Simulation summary

We ran SevenNet-l3i5 (machine-learned potential) on In8P3Sb5 [C222] and found that its volume is 25.6 Å3/atom. When Cu3S2Se [P-4m2] is calculated with DFT (r2SCAN), the volume is 18.1 Å3/atom. When SeO2Cl2 [Fdd2] (at 4 GPa) is calculated with HSE06+D3, the volume is 19.2 Å3/atom. We ran PET-MAD-S 1.6 (machine-learned potential) on BiHf2KO6 [R3] and found that its volume is 14.0 Å3/atom. When C3NbTa2 [Cmmm] is calculated with PET-OMat-S (machine-learned potential), the volume is 11.3 Å3/atom. When Pd2Pt6Zr [Imm2] is calculated with hybrid DFT (HSE06), the volume is 15.5 Å3/atom. We ran HSE06+D3(BJ) on C32H34N2O2S2 [P-1] (at 3 GPa) (remark: doubtful: the cell isn't fully relaxed) and found that its volume is 7.7 Å3/atom. When C32H34N2O2S2 (P-1) at ambient pressure is measured, the volume is 9.44 Å³/atom (173 K, diffraction). We ran mBEEF on BrCl5Cs2Ge [I4mm] and found that its volume is 33.3 Å3/atom.